Computed values

compound & symmetry & system & measured & functional & volume [Å³/atom] \\
\hline
Ga2Al6N4Sb3As & Cm & +3% [010] uniaxial strain & - & PET-OMAD-S (machine-learned potential) & 18.3 \\
Gd4BiSbS4 & P4/mmm & - & - & MACE-MPA-0 (machine-learned potential) & 26.9 \\
C18H12CuS12 & P-1 & +1.5% biaxial strain in the (010) plane & unstrained C18H12CuS12 (P-1): volume 12.90 Å³/atom (293 K, diffraction) & r²SCAN+D3(BJ) & 12.7 \\
Ru2HfGe2 & I4/mmm & - & - & rVV10 & 17.3 \\